DFT results

* HfPt4Si2Y (P-6m2): PET-OMat-S (machine-learned potential) elastic constant C44 72.31 GPa, Poisson's ratio (Hill average) 0.334, longitudinal speed of sound in a polycrystal 4.281 km/s, transverse speed of sound in a polycrystal 2.138 km/s, elastic Debye temperature 274.7 K
* GeSc2Se (P63/mmc), fixed Sc2GeTe cell: hybrid DFT (HSE06) lowest optical phonon at the zone centre (negative if imaginary) 51.86 cm⁻¹
* ordered Sc0.5Al0.5N (R3m): PET-OMAD-S (machine-learned potential) volume 12.3 Å³ per atom
* ordered SnS0.75Se0.25 (P4/mmm): hybrid DFT (HSE06) calculated band gap 0.00 eV [experiment: SnS0.75Se0.25 (alloy, orthorhombic, Pnma): smallest direct gap 1.2 eV (film, UV-Vis transmission)]
* YVOSe2 (C2/m): MACE-MPA-0 (machine-learned potential) volume 18.9 Å³ per atom
* hexagonal OZr: r2SCAN-L calculated band gap 0.00 eV
* LiS2Y (I41/amd): DFT (r2SCAN) calculated band gap 2.42 eV
* rhombohedral silver fulminate (AgCNO), under 12 GPa pressure: hybrid DFT (HSE06) calculated band gap 4.24 eV
* HfLiZn (P-6m2): DFT-PBEsol volume 16.3 Å³ per atom
* ordered Al0.6Ga0.4As (R3m): MACE-MPA-0 (machine-learned potential) volume 23.5 Å³ per atom
* Al5IrNi2Ru2 (P4mm), uniaxial strain ε = -3% along [100]: DFT (r2SCAN) volume 12.6 Å³ per atom
* Au3Ge (Pm-3m): hybrid DFT (HSE06) (remark: doubtful) mean Fermi velocity 10.55 10⁵ m/s
* ordered Mg0.5Cd0.25Zn0.25Se0.75S0.25 (Cm): DFT (r2SCAN) mean electron effective mass 0.18 electron masses
* A-type La2O3, uniaxial strain ε = +2% along [1-100]: DD-RSH-CAM calculated band gap 6.24 eV [experiment: unstrained La2O3 (P-3m1): band gap 6.0 eV (indirect, approximate)]
* Ag4AuSn (C2/m): DFT-PBEsol volume 17.7 Å³ per atom
* cinnabar (HgS), (10-10)-plane biaxial strain: -1.5%: PBEsol on HSE06 bands+SOC electron mobility at 300 K (mean over directions) 48.50 cm²/(V s), electron mobility at 300 K (in the strained plane, on average) 52.50 cm²/(V s), electron mobility at 300 K (normal to the strained plane) 40.50 cm²/(V s) [experiment: unstrained HgS (trigonal, P3121): electron mobility 45 cm²/(V s) (300 K, Hall mobility)]